DFT-HSE06 gives GaAlCoSc (Cmc21) a calculated energy gap of 0.00 eV.
PET-OMat-S (machine-learned potential) gives SnZnRh4Sc2 (R-3m) an isotropic shear modulus μ (Hill approximation) of 69.66 GPa, an E_VRH of 181.2 GPa, an elastic stiffness coefficient c11 of 252.7 GPa, an elastic stiffness coefficient c12 of 105.6 GPa, an elastic stiffness coefficient c13 of 96.52 GPa and an elastic stiffness coefficient c33 of 259.8 GPa.
MS-PBEl predicts that rhombohedral AlBiO3 ((11-20)-plane biaxial strain: -1%) has a calculated minimum direct energy gap of 3.101 eV.
MS-B86bl gives Ni2PdPt2Mn5 (P4/mmm) a magnetization M of 2.24 μB per atom.
DFT-HSE06 gives Ag2MgSiO4 (I-4) a calculated minimum direct energy gap of 2.821 eV.
DD-RSH-CAM predicts that ZrO2 (Pca21) (+4.5% shear strain between [010] and [100]) has a calculated minimum direct energy gap of 6.649 eV. As measured, unstrained ZrO2 (monoclinic, P21/c) has a smallest direct gap of 5.3 eV (electron energy loss spectroscopy).
WC predicts that SnMnInTlI6 (R3) has a magnetization M of 0.50 μB per atom.
CAM-B3LYP gives CdRb2GeTe4 (I-42m) (in the unit cell of Cs2CdGeTe4) a calculated minimum direct energy gap of 4.481 eV.
DD-PBE0 gives ordered Hf0.5Ti0.5O2 (I-4m2) a calculated minimum direct energy gap of 4.232 eV.
DFT-PBEsol predicts that GaCaF5 (Immm) (remark: doubtful) has a hole effective mass mh* harmonically averaged over directions of 6.943 m₀.
PET-MAD-S 1.6 (machine-learned potential) predicts that SnGeSc4S8 (R3m) (remark: without LO-TO splitting) has a highest-frequency Γ mode without LO–TO splitting of 362 cm^-1.
DFT-PBEsol predicts that Pb2Ni2LaCa (P-3m1) (remark: without LO-TO splitting) has a highest-frequency Γ mode without LO–TO splitting of 199 cm^-1.
DFT (LDA) gives HoPo (I4/mmm) ((001)-plane biaxial strain: +1%) a density of states within about 0.4 eV of the Fermi energy of 5.013 states/eV per atom and a largest on-site spin moment of 3.312 Bohr magnetons.
DFT-r2SCAN gives Ga6NP4As (P3m1) (at a pressure of 7.5 GPa) an atomic volume of 17.8 Å^3/atom.
DFT-PBEsol predicts that LaLi3As2 (P-3m1) has a calculated minimum direct energy gap of 0.773 eV.
DFT-HSE06 predicts that Pd7Pt3Fe2 (C2/m) has a magnetization M of 0.90 μB per atom.
PBEsol+SOC predicts that UPS (I4/mmm) (remark: doubtful) has a magnetization M of 0.29 μB per atom. Experiment gives UPS (P4/nmm) a saturation moment per atom of 0.3467 μB (5 K, spontaneous moment from easy-axis magnetisation).
MACE-MPA-0 (machine-learned potential) predicts that RuAl3 (P63/mmc) (-2% biaxial strain in the (11-20) plane) has a strain energy of 11.31 meV atom⁻¹ and an avg. in-plane stress (+ = tension) of -6.316 GPa.
DD-r2SCANH predicts that CaB4O7 (Cmcm) ((001)-plane biaxial strain: +1.2%) has a calculated minimum direct energy gap of 10.57 eV.
MACE-MPA-0 (machine-learned potential) gives RuW5Ta6 (Immm) a lowest q = 0 optical phonon frequency ν_opt (minus sign if imaginary) of 110.4 cm^-1.
PET-MAD-S 1.6 (machine-learned potential) gives MgNa2GeS4 (I-42m) an atomic volume of 20.6 Å^3/atom.
mBEEF gives B19 VPt (Pmma) (at 5 GPa) an atomic volume of 13.4 Å^3/atom. Experimentally, VPt (P4/mmm) at ambient pressure has a volume of 14.08 Å³/atom (diffraction).
PET-MAD-S 1.6 (machine-learned potential) gives AuZn2Pd (P4/mmm) (remark: doubtful: it relaxed to a cell whose proportions differ from the given one's by over 8%) an isotropic shear modulus μ (Hill approximation) of 21.25 GPa, an E_VRH of 60.28 GPa, an elastic stiffness coefficient c11 of 128.2 GPa, an elastic stiffness coefficient c12 of 127.6 GPa, an elastic stiffness coefficient c13 of 107.0 GPa and an elastic stiffness coefficient c33 of 164.5 GPa.
HSEsol predicts that BaNiPdP4 (I-4m2) (-1.5% uniaxial strain along [100]) has a calculated energy gap of 0.00 eV.